At the PBEsol level, tetragonal lanthanum niobate (remark: doubtful: the cell is unstable against strain in DFT) shows an elastic tensor component C11 of 189.5 GPa, an elastic tensor component C12 of 126.3 GPa, an elastic tensor component C13 of 71.37 GPa, an elastic tensor component C33 of 161.2 GPa and an elastic tensor component C44 of 33.49 GPa.

According to PET-OMat-S (machine-learned potential), Sc8InS4 in I4/m has an elastic tensor component C11 of 80.00 GPa, an elastic tensor component C12 of 91.31 GPa, an elastic tensor component C13 of 53.76 GPa, an elastic tensor component C33 of 125.8 GPa and an elastic tensor component C44 of 46.93 GPa.

According to PET-OMat-S (machine-learned potential), CoSc4 in I4/m has an elastic tensor component C11 of 68.10 GPa, an elastic tensor component C12 of 58.57 GPa, an elastic tensor component C13 of 42.47 GPa, an elastic tensor component C33 of 122.7 GPa and an elastic tensor component C44 of 31.36 GPa.

According to PET-OMAD-S (machine-learned potential), In8Se in I4/mmm (remark: doubtful: the cell is unstable against strain in DFT) has an elastic tensor component C11 of 34.04 GPa, an elastic tensor component C12 of 44.13 GPa, an elastic tensor component C13 of 33.74 GPa, an elastic tensor component C33 of 46.29 GPa and an elastic tensor component C44 of 8.62 GPa.

At the PET-OMAD-S (machine-learned potential) level, AuSnBi in F-43m shows an elastic tensor component C11 of 86.07 GPa, an elastic tensor component C12 of 56.95 GPa and an elastic tensor component C44 of -5.19 GPa.

At the SevenNet-l3i5 (machine-learned potential) level, Pb2CsF5 in I4/mmm shows an elastic tensor component C11 of 82.18 GPa, an elastic tensor component C12 of 32.52 GPa, an elastic tensor component C13 of -0.17 GPa, an elastic tensor component C33 of 10.15 GPa and an elastic tensor component C44 of -5.94 GPa.

According to HSE06, Ni3Ti5 in Im-3m has an elastic tensor component C11 of 199.7 GPa, an elastic tensor component C12 of 128.9 GPa and an elastic tensor component C44 of -3.07 GPa.

According to MACE-MPA-0 (machine-learned potential), PbSn4S5 in I4 has an elastic tensor component C11 of 96.25 GPa, an elastic tensor component C12 of 30.86 GPa, an elastic tensor component C13 of 16.68 GPa, an elastic tensor component C33 of 67.84 GPa and an elastic tensor component C44 of -90.94 GPa.

According to MACE-MPA-0 (machine-learned potential), Ga2InAu4 in R-3m (remark: doubtful: the cell is unstable against strain in DFT) has an elastic tensor component C11 of 66.89 GPa, an elastic tensor component C12 of 83.03 GPa, an elastic tensor component C13 of 66.75 GPa, an elastic tensor component C33 of 89.25 GPa and an elastic tensor component C44 of 16.57 GPa.

According to MACE-MPA-0 (machine-learned potential), bismuth niobate (BiNbO4) in I41/a (remark: doubtful: the cell is unstable against strain in DFT) has an elastic tensor component C11 of 203.8 GPa, an elastic tensor component C12 of 114.3 GPa, an elastic tensor component C13 of 79.70 GPa, an elastic tensor component C33 of 189.4 GPa and an elastic tensor component C44 of 26.20 GPa.

At the r2SCAN level, ZnCoZr in P-62m shows an elastic tensor component C11 of 183.3 GPa, an elastic tensor component C12 of 132.6 GPa, an elastic tensor component C13 of 137.3 GPa, an elastic tensor component C33 of 159.0 GPa, an elastic tensor component C44 of 73.85 GPa and a Poisson's ratio (Voigt–Reuss–Hill average) of 0.390.

According to EAM (force field), B2 PdAl in Pm-3m has an elastic tensor component C11 of 51.13 GPa, an elastic tensor component C12 of 95.93 GPa and an elastic tensor component C44 of 42.91 GPa.

According to PET-OMat-S (machine-learned potential), SrPt2GaGe in P4/nmm has an elastic tensor component C11 of 128.2 GPa, an elastic tensor component C12 of 55.46 GPa, an elastic tensor component C13 of 89.89 GPa, an elastic tensor component C33 of 133.3 GPa and an elastic tensor component C44 of 35.79 GPa.

According to MACE-MPA-0 (machine-learned potential), CdK2GeSe4 in I-42m has an elastic tensor component C11 of 26.57 GPa, an elastic tensor component C12 of 13.45 GPa, an elastic tensor component C13 of 7.96 GPa, an elastic tensor component C33 of 65.66 GPa and an elastic tensor component C44 of -0.61 GPa.

At the PET-MAD-S 1.6+D3(BJ) (machine-learned potential) level, V2Pb2SrO8 in R-3m shows an elastic tensor component C11 of 95.29 GPa, an elastic tensor component C12 of 89.90 GPa, an elastic tensor component C13 of 73.80 GPa, an elastic tensor component C33 of 183.7 GPa, an elastic tensor component C44 of 1.44 GPa and a maximum zone-centre phonon frequency ω_max of the modelled cell of 864.9 1/cm.

At the PBEsol level, LuBiO4 in I41/a (remark: doubtful: the cell is unstable against strain in DFT) shows an elastic tensor component C11 of 282.6 GPa, an elastic tensor component C12 of 119.8 GPa, an elastic tensor component C13 of 72.21 GPa, an elastic tensor component C33 of 229.1 GPa and an elastic tensor component C44 of 25.15 GPa.

At the PET-OMAD-S (machine-learned potential) level, Sn6GaBa2 in Fm-3m shows an elastic tensor component C11 of 48.03 GPa, an elastic tensor component C12 of 31.62 GPa and an elastic tensor component C44 of -0.22 GPa.

According to PET-OMat-S (machine-learned potential), Ga4In4Mg in I4/mmm (remark: doubtful: it relaxed to a cell whose proportions differ from the given one's by over 8%) has an elastic tensor component C11 of 37.71 GPa, an elastic tensor component C12 of 38.39 GPa, an elastic tensor component C13 of 32.09 GPa, an elastic tensor component C33 of 42.92 GPa and an elastic tensor component C44 of 1.51 GPa.

At the HSE06 level, GeC2N4 in Pn-3m (remark: doubtful: the cell is unstable against strain in DFT) shows an elastic tensor component C11 of 94.40 GPa, an elastic tensor component C12 of 105.4 GPa and an elastic tensor component C44 of -14.09 GPa.

At the HSE06 level, SnZn3S4 in P-43m (remark: doubtful: the cell is unstable against strain in DFT) shows an elastic tensor component C11 of 76.98 GPa, an elastic tensor component C12 of 52.88 GPa and an elastic tensor component C44 of -20.57 GPa.

At the HSE06 level, L12 Pd3V (remark: doubtful) shows an elastic tensor component C11 of 112.0 GPa, an elastic tensor component C12 of 129.3 GPa and an elastic tensor component C44 of 84.68 GPa.

According to PET-OMat-S (machine-learned potential), CuRhTi in I4mm (remark: doubtful: the cell is unstable against strain in DFT) has an elastic tensor component C11 of 162.3 GPa, an elastic tensor component C12 of 189.3 GPa, an elastic tensor component C13 of 126.8 GPa, an elastic tensor component C33 of 227.5 GPa and an elastic tensor component C44 of 76.56 GPa.

According to SevenNet-0 (machine-learned potential), Zn2PdHf in F-43m has an elastic tensor component C11 of 117.8 GPa, an elastic tensor component C12 of 129.2 GPa and an elastic tensor component C44 of -7.59 GPa.

At the r2SCAN level, A15 trivanadium silicide in Pm-3n (remark: doubtful: the cell is unstable against strain in DFT) shows an elastic tensor component C11 of 193.6 GPa, an elastic tensor component C12 of 211.2 GPa and an elastic tensor component C44 of 50.75 GPa. Experiment gives it a C11 of 233.6 GPa (single crystal, 77 K, ultrasonic), a C12 of 151 GPa (A15, single crystal, 77 K) and a C44 of 81 GPa (A15).

At the r2SCAN level, MgPb2HgSe4 in I-42m (remark: doubtful: the cell is unstable against strain in DFT) shows an elastic tensor component C11 of 42.34 GPa, an elastic tensor component C12 of 36.32 GPa, an elastic tensor component C13 of 38.34 GPa, an elastic tensor component C33 of 53.83 GPa and an elastic tensor component C44 of -24.09 GPa.

At the r2SCAN level, magnesium telluride (MgTe) in P42/mnm (remark: doubtful: the cell is unstable against strain in DFT) shows an elastic tensor component C11 of 6.44 GPa, an elastic tensor component C12 of 59.90 GPa, an elastic tensor component C13 of 29.58 GPa, an elastic tensor component C33 of 63.06 GPa and an elastic tensor component C44 of 11.20 GPa.

According to MACE-MPA-0 (machine-learned potential), SnInZn in F-43m has an elastic tensor component C11 of 54.68 GPa, an elastic tensor component C12 of 34.85 GPa and an elastic tensor component C44 of -1.10 GPa.

At the PBEsol level, ordered ScVGe0.5Si0.5 in P4mm (remark: doubtful: the cell is unstable against strain in DFT) shows an elastic tensor component C11 of 129.3 GPa, an elastic tensor component C12 of 155.2 GPa, an elastic tensor component C13 of 79.70 GPa, an elastic tensor component C33 of 232.7 GPa and an elastic tensor component C44 of 78.23 GPa.

At the EAM (force field) level, Au4Ta in I4/mmm (remark: doubtful: it relaxed to a cell whose proportions differ from the given one's by over 8%) shows an elastic tensor component C11 of 237.2 GPa, an elastic tensor component C12 of 94.03 GPa, an elastic tensor component C13 of 138.5 GPa, an elastic tensor component C33 of 170.9 GPa and an elastic tensor component C44 of 34.10 GPa.

According to PET-MAD-S 1.6 (machine-learned potential), In2PdPtBa in P4/nmm has an elastic tensor component C11 of 110.2 GPa, an elastic tensor component C12 of 46.45 GPa, an elastic tensor component C13 of 67.02 GPa, an elastic tensor component C33 of 103.6 GPa and an elastic tensor component C44 of 0.17 GPa.

According to r2SCAN, IrMn2Si in F-43m (remark: doubtful) has an elastic tensor component C11 of 82.77 GPa, an elastic tensor component C12 of 160.2 GPa and an elastic tensor component C44 of 67.07 GPa.

At the PET-OMat-S (machine-learned potential) level, Al4Ag2Ni in I4mm (remark: doubtful: the cell is unstable against strain in DFT) shows an elastic tensor component C11 of 135.9 GPa, an elastic tensor component C12 of 84.26 GPa, an elastic tensor component C13 of 80.13 GPa, an elastic tensor component C33 of 120.5 GPa and an elastic tensor component C44 of -117.2 GPa.